Simulation summary

rhombohedral Cl<sub>6</sub>Na<sub>2</sub>SnZn (space group R3), fixed Na<sub>2</sub>CdSnCl<sub>6</sub> cell / evGW0@r2SCAN / calculated band gap: 4.9 eV
trigonal Ni<sub>2</sub>Sn<sub>3</sub> (space group P-3m1) / r²SCAN / calculated band gap: 0.0 eV
monoclinic BaCl<sub>2</sub>HgO<sub>2</sub>Pb (space group Cm) / DD-RSH-CAM / calculated band gap: 5.1 eV
orthorhombic Au<sub>3</sub>Zr (space group Pmmn), under biaxial strain of -1.5% in the (010) plane / HSE06 / calculated band gap: 0.0 eV
monoclinic CoGe<sub>2</sub>Ni<sub>3</sub>Si<sub>2</sub> (space group Pm) / rSCAN / calculated band gap: 0.0 eV
tetragonal InPt<sub>3</sub> (space group I4/mmm) / r2SCAN+D3(BJ)-ATM+SOC / calculated band gap: 0.0 eV [experimental value: InPt3 (Cu3Au type, Pm-3m): band gap = 0 eV (a metal, no gap)]
rosiaite (O<sub>6</sub>PbSb<sub>2</sub>), under biaxial strain of -1.5% in the (0001) plane / PBE0@PBE / calculated band gap: 4.2 eV [experimental value: O6PbSb2 (P-31m): optical gap = 3.54 eV (taking the edge as indirect, at an unstated temperature, by diffuse reflectance, on a powder)]
Ba4Pd (space group Pm-3m), on the lattice of Ba4Ni / r2SCAN+rVV10 / calculated band gap: 0.0 eV